Within DFT-r2SCAN, Ba₃GeO₅ (space group R3m, No. 160) is found to have a band gap pressure coefficient of 7.3 meV/GPa, a theoretical hydrostatic deformation potential of the gap (dE_g/dlnV) of -0.54 eV, a theoretical volume deformation potential of the minimum direct band gap of -0.54 eV and a bulk modulus of elasticity of 73.3 GPa.
Within r²SCAN+rVV10, InPbRbCl₆ (space group P3̄1c, No. 163) is found to have a band gap pressure coefficient of 83.6 meV/GPa, a theoretical hydrostatic deformation potential of the gap (dE_g/dlnV) of -1.00 eV and a bulk modulus of elasticity of 12.0 GPa.
Within r²SCAN+rVV10, C12H10I3N2Sb (space group P-1) is found to have a band gap pressure coefficient of -133 meV/GPa, a theoretical hydrostatic deformation potential of the gap (dE_g/dlnV) of 1.50 eV, a theoretical volume deformation potential of the minimum direct band gap of 1.27 eV and a bulk modulus of elasticity of 11.3 GPa.
Within r²SCAN+U, NiVB₂O₆ (space group P1̄, No. 2) is found to have a band gap pressure coefficient of 0.3 meV/GPa, a theoretical hydrostatic deformation potential of the gap (dE_g/dlnV) of -0.06 eV, a theoretical volume deformation potential of the minimum direct band gap of 0.10 eV, a volume dependence of the magnetic moment, ∂ln m/∂ln V of 0.19 and a bulk modulus of elasticity of 178 GPa.
Within DFT-r2SCAN, ZrTiFe2Ir2Al2 (space group P-4m2) is found to have a band gap pressure coefficient of 4.3 meV/GPa, a theoretical hydrostatic deformation potential of the gap (dE_g/dlnV) of -0.93 eV, a theoretical volume deformation potential of the minimum direct band gap of -0.97 eV and a bulk modulus of elasticity of 217 GPa.
Within r²SCAN+rVV10, CH₃N₂ORb (space group Pbca, No. 61) is found to have a band gap pressure coefficient of 152 meV/GPa, a theoretical hydrostatic deformation potential of the gap (dE_g/dlnV) of -3.89 eV, a theoretical volume deformation potential of the minimum direct band gap of -3.82 eV and a bulk modulus of elasticity of 25.6 GPa.
Within DFT-r2SCAN, Ag₂NbO₆P (space group C2/m, No. 12) is found to have a band gap pressure coefficient of 42.6 meV/GPa, a theoretical hydrostatic deformation potential of the gap (dE_g/dlnV) of -1.94 eV and a bulk modulus of elasticity of 45.5 GPa.
NaHSO₄ (space group P2₁/c, No. 14) was studied in DFT-r2SCAN, where its band gap pressure coefficient equals 131 meV/GPa, its theoretical hydrostatic deformation potential of the gap (dE_g/dlnV) equals -4.06 eV, its theoretical volume deformation potential of the minimum direct band gap equals -4.06 eV and its bulk modulus of elasticity equals 30.9 GPa.
NH₄LiPO₃F (space group P2₁/c, No. 14) was studied in r²SCAN+rVV10, where its band gap pressure coefficient equals 129 meV/GPa, its theoretical hydrostatic deformation potential of the gap (dE_g/dlnV) equals -5.90 eV, its theoretical volume deformation potential of the minimum direct band gap equals -5.90 eV and its bulk modulus of elasticity equals 45.7 GPa.
Within DFT-r2SCAN, Ge7Si25 (space group P1) is found to have a band gap pressure coefficient of -17.0 meV/GPa, a theoretical hydrostatic deformation potential of the gap (dE_g/dlnV) of 1.55 eV, a theoretical volume deformation potential of the minimum direct band gap of 1.62 eV and a bulk modulus of elasticity of 91.6 GPa.
Within r²SCAN+U, ilmenite TiNiO₃ is found to have a band gap pressure coefficient of -5.8 meV/GPa, a theoretical hydrostatic deformation potential of the gap (dE_g/dlnV) of 1.15 eV, a theoretical volume deformation potential of the minimum direct band gap of 1.21 eV, a volume dependence of the magnetic moment, ∂ln m/∂ln V of 0.06 and a bulk modulus of elasticity of 199 GPa.
Within r²SCAN+rVV10, CsVPS5 (space group P-1) is found to have a band gap pressure coefficient of -27.5 meV/GPa, a theoretical hydrostatic deformation potential of the gap (dE_g/dlnV) of 0.22 eV, a theoretical volume deformation potential of the minimum direct band gap of 0.36 eV, a volume dependence of the magnetic moment, ∂ln m/∂ln V of 0.09 and a bulk modulus of elasticity of 8.1 GPa.
Within DFT-r2SCAN, BaGe₄O₉ (space group P321, No. 150) is found to have a band gap pressure coefficient of 64.1 meV/GPa, a theoretical hydrostatic deformation potential of the gap (dE_g/dlnV) of -6.34 eV, a theoretical volume deformation potential of the minimum direct band gap of -6.34 eV and a bulk modulus of elasticity of 98.9 GPa.
TiZn₂O₄ (space group Imma, No. 74) was studied in DFT-r2SCAN, where its band gap pressure coefficient equals -4.5 meV/GPa, its theoretical hydrostatic deformation potential of the gap (dE_g/dlnV) equals 0.79 eV, its theoretical volume deformation potential of the minimum direct band gap equals 1.38 eV and its bulk modulus of elasticity equals 176 GPa. Experiment gives TiZn2O4 (alloy, Fd-3m) a bulk modulus of 162 GPa (synchrotron XRD in a diamond-anvil cell).
KCs₃Te₂O₈ (space group P3̄m1, No. 164) was studied in DFT-r2SCAN, where its band gap pressure coefficient equals 52.6 meV/GPa, its theoretical hydrostatic deformation potential of the gap (dE_g/dlnV) equals -1.20 eV, its theoretical volume deformation potential of the minimum direct band gap equals -1.25 eV and its bulk modulus of elasticity equals 22.8 GPa.
Within DFT-r2SCAN, LiHoW2O8 (space group P2/c) (remark: 4f levels left out) is found to have a band gap pressure coefficient of -0.7 meV/GPa, a theoretical hydrostatic deformation potential of the gap (dE_g/dlnV) of 0.05 eV, a theoretical volume deformation potential of the minimum direct band gap of -0.04 eV and a bulk modulus of elasticity of 83.4 GPa.
melilite-type MnSr₂Ge₂OS₆ was studied in DFT-r2SCAN, where its band gap pressure coefficient equals -30.6 meV/GPa, its theoretical hydrostatic deformation potential of the gap (dE_g/dlnV) equals 1.41 eV, its theoretical volume deformation potential of the minimum direct band gap equals 1.41 eV, its volume dependence of the magnetic moment, ∂ln m/∂ln V equals 0.05 and its bulk modulus of elasticity equals 46.1 GPa.
BaFe2(SeO3)4 (space group P2/c) was studied in r²SCAN+U, where its band gap pressure coefficient equals 9.6 meV/GPa, its theoretical hydrostatic deformation potential of the gap (dE_g/dlnV) equals -0.51 eV, its theoretical volume deformation potential of the minimum direct band gap equals -0.35 eV, its volume dependence of the magnetic moment, ∂ln m/∂ln V equals 0.00 and its bulk modulus of elasticity equals 52.6 GPa.
Hg₂GeSiP₄ (space group I4̄, No. 82) was studied in DFT-r2SCAN, where its band gap pressure coefficient equals 87.5 meV/GPa, its theoretical hydrostatic deformation potential of the gap (dE_g/dlnV) equals -6.98 eV, its theoretical volume deformation potential of the minimum direct band gap equals -7.13 eV and its bulk modulus of elasticity equals 79.7 GPa.
Pb₂SiS₄ (space group P2₁/c, No. 14) was studied in DFT-r2SCAN, where its band gap pressure coefficient equals -130 meV/GPa, its theoretical hydrostatic deformation potential of the gap (dE_g/dlnV) equals 2.46 eV, its theoretical volume deformation potential of the minimum direct band gap equals 2.40 eV and its bulk modulus of elasticity equals 18.9 GPa.
PdRb₂F₆ (space group Fm3̄m, No. 225) was studied in DFT-r2SCAN, where its band gap pressure coefficient equals -26.5 meV/GPa, its theoretical hydrostatic deformation potential of the gap (dE_g/dlnV) equals 0.53 eV, its theoretical volume deformation potential of the minimum direct band gap equals 0.53 eV and its bulk modulus of elasticity equals 20.0 GPa.
Ba(OH)I·4H₂O (space group P1̄, No. 2) was studied in r²SCAN+rVV10, where its band gap pressure coefficient equals 90.1 meV/GPa, its theoretical hydrostatic deformation potential of the gap (dE_g/dlnV) equals -2.50 eV, its theoretical volume deformation potential of the minimum direct band gap equals -2.53 eV and its bulk modulus of elasticity equals 27.7 GPa.
LaNiO₄ (space group P1̄, No. 2) was studied in r²SCAN+U, where its band gap pressure coefficient equals 25.7 meV/GPa, its theoretical hydrostatic deformation potential of the gap (dE_g/dlnV) equals -2.74 eV, its theoretical volume deformation potential of the minimum direct band gap equals -0.72 eV, its volume dependence of the magnetic moment, ∂ln m/∂ln V equals 0.55 and its bulk modulus of elasticity equals 107 GPa.
Within DFT-r2SCAN, TiCuLa₂O₆ (space group P2₁/c, No. 14) is found to have a band gap pressure coefficient of -12.7 meV/GPa, a theoretical hydrostatic deformation potential of the gap (dE_g/dlnV) of 1.91 eV, a theoretical volume deformation potential of the minimum direct band gap of 1.83 eV, a volume dependence of the magnetic moment, ∂ln m/∂ln V of 0.05 and a bulk modulus of elasticity of 151 GPa.